1. half-Heusler PdSbY in #216, biaxially strained by -2.4% in the (001) plane: SevenNet-l3i5 (machine-learned potential) strain energy 11.20 meV atom⁻¹, direction-averaged in-plane stress σ<sub>ip</sub> (positive for tension) -3.158 GPa
2. Hf2ZrN2 in R3m: PBEsol (remark: without LO-TO splitting) highest phonon wavenumber at q = 0 (without LO–TO splitting) 503 cm-1
3. CdN<sub>2</sub>Si in #119, at the lattice parameters of CdCN<sub>2</sub>: TM computed energy band gap 0.00 eV
4. BaF<sub>6</sub>Re in #148: PBEsol (remark: doubtful) CBM effective mass 3.44 m_0
5. alpha-NaFeO2-type HfN<sub>2</sub>Sr in #166, biaxially strained by -1% in the (0001) plane: HSE06 computed energy band gap 0.89 eV
6. CsRbH2Te2 in Pm: RPA@r2SCAN formation enthalpy -0.66 eV/atom
7. GeSi<sub>7</sub> in #35: GFN1-xTB (tight binding) volume per atom 23.4 Å^3/atom
8. CsTaF<sub>6</sub> (caesium hexafluorotantalate) in #225: r²SCAN formation enthalpy -3.50 eV/atom
9. Ag<sub>2</sub>Se<sub>3</sub>Si in #14, at the lattice parameters of Ag<sub>2</sub>SiS<sub>3</sub>: PBEsol (remark: doubtful) total (electronic + ionic) dielectric constant 13.8
10. Bi<sub>2</sub>CsRbS<sub>4</sub> in #5: PET-OMAD-S (machine-learned potential) minimum optical phonon frequency ω<sub>min</sub> at the Γ point (imaginary modes negative) 36.64 cm-1
11. Br<sub>3</sub>ClCsInRb<sub>2</sub> in #6, biaxially strained by -1.6% in the (001) plane: PBEsol (remark: without LO-TO splitting) highest phonon wavenumber at q = 0 (without LO–TO splitting) 137 cm-1
12. CMoNTa in #160: HSE06 computed energy band gap 0.00 eV
13. As<sub>2</sub>CsLi<sub>4</sub>Rb in #25: PBEsol+D3(BJ) formation enthalpy -0.68 eV/atom
14. AlC<sub>2</sub>Hf<sub>4</sub>Ti in #187: MACE-MPA-0 (machine-learned potential) Voigt–Reuss–Hill shear modulus 76.27 GPa, polycrystalline Young's modulus (Hill) 194.3 GPa, C<sub>11</sub> 267.0 GPa, C<sub>12</sub> 88.41 GPa, C<sub>13</sub> 79.99 GPa, C<sub>33</sub> 258.2 GPa
15. FeNaS<sub>2</sub> in #12: LDA (remark: not the ground state; doubtful) formation enthalpy -0.79 eV/atom
16. Al<sub>2</sub>GaN<sub>4</sub>Sc in #25, +4.5% biaxial strain in (001), no Poisson relaxation: DSH computed min. direct gap 4.173 eV
17. P<sub>3</sub>Sc<sub>4</sub>Se in #221: LDA formation enthalpy -1.69 eV/atom
18. Ga4Se3S in P63mc, +1.2% biaxial strain in the (0001) plane: rVV10 computed min. direct gap 0.311 eV
19. Ba3SiSe3SO in Cm: r²SCAN total (electronic + ionic) dielectric constant 12.9
20. blue gold (AuIn<sub>2</sub>), uniaxial strain ε = -1.6% along [111]: HISS volume per atom 23.2 Å^3/atom [measured: unstrained AuIn2 (Fm-3m): volume = 22.91 Å³/atom (diffraction)]
21. HfTiMoCu in P4mm: HSE06 formation enthalpy -0.08 eV/atom
22. Ir<sub>3</sub>Mg in #44, P = 6 GPa: PBEsol volume per atom 14.0 Å^3/atom
23. GaB2P3 in P3m1: r2SCANh computed min. direct gap 2.099 eV
24. AgAl<sub>2</sub>LiS<sub>4</sub> in #82, at the lattice parameters of LiAgAl<sub>2</sub>Se<sub>4</sub>: HSE06 computed min. direct gap 3.561 eV